First-principles data

PbHgSe2 (P-6m2), at 2 GPa; optB88-vdW; computed band gap E$_g$: 0.00 eV
Si2N2O (Cmc21), -0.5% biaxial strain in the (001) plane; PBE0@PBE; computed direct band gap: 7.215 eV
Nb$_3$TaN$_4$ (Pmm2, No. 25), -0.5% biaxial strain in the (001) plane; PBEsol; longest Nb–X distance (X = first-shell neighbor): 2.199 Å; out-of-plane strain ε$_⊥$ for the (001) orientation: 0.327 %
HfSTe (R3m, No. 160); PBE+D3(BJ); atomic volume: 25.7 A^3/atom
GaIn$_3$Se$_4$ (P3m1, No. 156); PBE0; computed direct band gap: 1.797 eV
Nb$_2$TaP$_3$ (Cm, No. 8), Cm order with 25% unlike pairs; PBEsol; a-axis length: 11.77 Å; lattice constant b: 3.317 Å; c-axis length: 9.952 Å; ρ$_{calc}$: 8.193 g/cc; average nearest-neighbour interatomic distance: 2.515 Å; β (conventional cell): 106.4 degrees
NbRuBa$_2$O$_6$ (P4/mmm, No. 123), at 1.5 GPa; PBEsol; D(E) averaged from about 0.2 eV below to about 0.2 eV above E$_F$: 0.301 states/eV per atom; largest atomic spin magnetic moment: 0.054 μ_B; electron spin polarization in an energy window around E$_F$: 4.56 %
h-gallium(II) telluride; rev-vdW-DF2; ρ$_{calc}$: 5.319 g/cc; average nearest-neighbour interatomic distance: 2.572 Å; a-axis length: 4.104 Å; c-axis length: 16.89 Å; average Te-site bond length (3 nearest neighbors): 2.694 Å [expt.: a = 4.06, c = 16.96 Å (GaS type); GaTe (monoclinic, C2/m): density = 5.44 g/cm³]
CuCr2S4 (Fd-3m); PBE; ρ$_{calc}$: 4.117 g/cc; average nearest-neighbour interatomic distance: 2.302 Å; a-axis length: 9.846 Å; average Cr-site bond length (6 nearest neighbors): 2.385 Å [expt.: a = 9.822 Å (spinel, X-ray diffraction)]
fluorite-type nickel disilicide, -2.25% uniaxial strain along [110]; PBE; lowest optical phonon frequency at Γ (imaginary shown as negative): 291.8 cm⁻¹
Cs$_4$Br$_3$Cl (Im$\bar{3}$m, No. 229); r2SCAN+D4; lowest optical phonon frequency at Γ (imaginary shown as negative): 23.03 cm⁻¹; mean electronic dielectric constant ε$_∞$: 2.846; n$_∞$ (orientational average): 1.687; birefringence Δn (n$_e$ − n$_o$): 0.000
Pb2BiTaO6 (Pmm2); rVV10; hole effective mass m$_h$* harmonically averaged over directions: 1.397 mₑ
MoWTe$_4$, two-dimensional (2D) nanosheet, -1% biaxial strain in its plane; PBEsol (remark: doubtful); effective mass of electrons: 0.97 mₑ
cadmium tin nitride (CdSnN$_2$) (P3m1, No. 156); PBE; atomic volume: 16.4 A^3/atom
NiCo$_2$Mn$_3$ (P$\bar{3}$m1, No. 164); SevenNet-0 (machine-learned potential); C44: 26.38 GPa
Sb$_2$Se$_2$Te, two-dimensional (2D) nanosheet, -1.5% biaxial strain in its plane; PBE; average nearest-neighbour interatomic distance: 2.912 Å; vertical height h between the lowest and highest atoms: 7.097 Å; minimum distance from Te to its nearest neighbors: 2.969 Å; longest Te–X distance (X = first-shell neighbor): 2.969 Å
Mn4N (Pm-3m); PBEsol (remark: doubtful); net spin moment: 0.30 μB per atom [expt.: saturation moment per atom = 0.192 μB (0 K)]
Li$_2$HOCl (Pnma, No. 62), -1.2% biaxial strain in the (001) plane; PBEsol; energy difference ΔE with respect to the unstrained lattice: 0.637 meV atom⁻¹; avg. in-plane stress (+ = tension): -0.409 GPa
Ge$_9$Si (I$\bar{4}$m2, No. 119); PBEsol; Debye temperature derived from elastic moduli: 350.0 K
ZrGeTe (P4/nmm, No. 129), -1.2% uniaxial strain along [001]; PBE+D3(BJ); a-axis length: 3.859 Å; c-axis length: 8.391 Å; ρ$_{calc}$: 7.745 g/cc; average nearest-neighbour interatomic distance: 2.841 Å; minimum distance from Te to its nearest neighbors: 2.941 Å; longest Te–X distance (X = first-shell neighbor): 3.384 Å [expt.: unstrained ZrGeTe (P4/nmm): a = 3.83, c = 8.6 Å (diffraction); unstrained ZrGeTe (tetragonal, P4/nmm): density = 7.66 g/cm³ (X-ray density)]
cubic lead titanium oxide (Pm$\bar{3}$m, No. 221); PBEsol0; computed direct band gap: 3.435 eV
GaInSb$_2$ (Pmmn, No. 59); PBEsol; E$_{form}$: 0.12 eV/atom
MgCdC$_2$S$_6$ (R$\bar{3}$, No. 148), +0.5% biaxial strain in the (0001) plane; HSE06@PBE; computed band gap E$_g$: 1.83 eV
Pb$_2$SbF (P4/mmm, No. 123); SevenNet-0 (machine-learned potential); C44: 11.72 GPa; ν$_{VRH}$: 0.378; longitudinal sound velocity v$_l$ (polycrystalline): 2.777 km/s; isotropic aggregate V$_S$: 1.232 km/s; Debye temperature derived from elastic moduli: 135.7 K
Ag$_2$Co$_3$B$_2$ (Pbam, No. 55); PBE; E$_{form}$: 0.23 eV/atom
AlGa$_3$N$_4$ (Amm2, No. 38), at 1.5 GPa; PBEsol; effective mass of electrons: 0.20 mₑ
InGaAlP3 (Cm), -0.75% biaxial strain in the (100) plane; r2SCAN; hole effective mass m$_h$* harmonically averaged over directions: 0.274 mₑ
SnSi3Ge4 (Pmm2), -1% biaxial strain in the (001) plane; GFN1-xTB (tight binding); atomic volume: 23.9 A^3/atom
CeGd$_3$O$_4$ (Amm2, No. 38), at 5 GPa; PBE; atomic volume: 19.0 A^3/atom
Pb$_5$Al$_2$GaNi$_2$ (Imm2, No. 44); PBE; largest atomic spin magnetic moment: 0.000 μ_B
AlSiGeTaO$_8$ (I$\bar{4}$m2, No. 119), +1% biaxial strain in the (001) plane; PET-OMat-S (machine-learned potential); atomic volume: 10.5 A^3/atom
In$_3$Ag (I4/mmm, No. 139), -1% biaxial strain in the (001) plane; MACE-MPA-0 (machine-learned potential); energy difference ΔE with respect to the unstrained lattice: 0.604 meV atom⁻¹; avg. in-plane stress (+ = tension): -0.399 GPa